First-principles data

According to rVV10, Ba3MgTa2O9 (P-3m1) has a formation energy of -3.25 eV atom⁻¹.

At the HSE06 level, D019 YAl3 (P63/mmc) shows a formation energy of -0.49 eV atom⁻¹. Experimentally, YAl3 (P63/mmc) has a formation enthalpy of -186 kJ/mol (give or take 0.019, at 298 K, by high-temperature Calvet calorimetry).

According to HSE06+D3, ThCr2Si2-type LaPd2As2 has a formation energy of -1.16 eV atom⁻¹.

At the r2SCAN level, cobalt triphosphide skutterudite shows a formation energy of -0.50 eV atom⁻¹. Measurements on CoP3 (Im-3) find a formation enthalpy of -64 kcal/mol (298 K).

According to PBE, Ba2ZnV2O8 (P2_1/c) has a formation energy of -2.61 eV atom⁻¹.

At the B3LYP level, YAB (YAl3(BO3)4) (R32) shows a formation energy of -3.13 eV atom⁻¹.

At the PBE level, caesium chromate (Cs2CrO4) (Pnma) shows a formation energy of -2.06 eV atom⁻¹. Experimentally, it has a formation enthalpy of -341.45 kcal/mol (298.15 K, solution calorimetry).

At the r2SCAN level, hexagonal lanthanum(III) bromide shows a formation energy of -2.31 eV atom⁻¹. Experimentally, it has a formation enthalpy of -218.7 kcal/mol.

At the PBE level, delta-cesium tin triiodide shows a formation energy of -0.97 eV atom⁻¹.

According to PBE0, ThRh3 (Pm-3m) has a formation energy of -0.95 eV atom⁻¹. Experiment gives it a formation enthalpy of -0.8335 eV/atom (cubic, 298 K).

At the r2SCAN, corrected for spin-orbit coupling level, tetragonal iron monotelluride shows a formation energy of -0.13 eV atom⁻¹.

At the SCAN level, Pb2V2O5(SeO3)2 (P-1) shows a formation energy of -1.70 eV atom⁻¹.

According to revTPSS, barringerite (diiron phosphide) has a formation energy of -0.50 eV atom⁻¹. Experiment gives Fe2P (P-62m) a formation enthalpy of -38.5 kcal/mol (298 K).

According to r2SCAN+rVV10, lithium triniobate (LiNb3O8) (P2_1/c) has a formation energy of -2.90 eV atom⁻¹.

According to r2SCAN, skutterudite LaOs4Sb12 has a formation energy of -0.26 eV atom⁻¹.

According to HSE06, corrected for spin-orbit coupling, CdSb (Pbca) has a formation energy of -0.10 eV atom⁻¹. Measurements on it find a formation enthalpy of -0.0746 eV/atom (298 K).